Computed values

[SCAN] AlZrHfN3 in P3m1: near-Fermi-level density of states (DOS, window half-width ≈ 0.2 eV) = 0.148 states/eV per atom
[DFT-PBEsol] orthorhombic platinum monogermanide, -1.2% biaxial strain in the (001) plane: near-Fermi-level density of states (DOS, window half-width ≈ 0.2 eV) = 0.251 states/eV per atom, energy relative to the unstrained structure = 3.501 meV per atom, ⟨σ∥⟩ (tension positive) = -2.879 GPa
[PW91] sodium iron arsenide in P4/nmm: near-Fermi-level density of states (DOS, window half-width ≈ 0.2 eV) = 0.640 states/eV per atom, largest atomic spin magnetic moment = 1.749 Bohr magnetons [observed: ordered moment = 0.1 μB (for Fe, roughly, in the orthorhombic phase that forms on cooling)]
[optB88-vdW] SnTiSe4 in P2/m: near-Fermi-level density of states (DOS, window half-width ≈ 0.2 eV) = 0.306 states/eV per atom
[DFT-PBEsol] MnFePtNi5 in P4/mmm, -1% biaxial strain in the (100) plane: near-Fermi-level density of states (DOS, window half-width ≈ 0.2 eV) = 0.805 states/eV per atom, spin polarisation near the Fermi level = -30.95 %, largest atomic spin magnetic moment = 3.251 Bohr magnetons, energy relative to the unstrained structure = 2.167 meV per atom, ⟨σ∥⟩ (tension positive) = -3.027 GPa
[DFT-PBE] Sr2BiTaO6 in P4/mmm (remark: doubtful): near-Fermi-level density of states (DOS, window half-width ≈ 0.2 eV) = 0.097 states/eV per atom
[DFT (r2SCAN)] fluorite-type cobalt disilicide, +0.8% biaxial strain in the (001) plane: near-Fermi-level density of states (DOS, window half-width ≈ 0.2 eV) = 0.324 states/eV per atom, ⟨vF⟩ = 7.775 10⁵ m/s, energy relative to the unstrained structure = 1.082 meV per atom, ⟨σ∥⟩ (tension positive) = 1.763 GPa
[PW91] moncheite (platinum ditelluride): near-Fermi-level density of states (DOS, window half-width ≈ 0.2 eV) = 0.418 states/eV per atom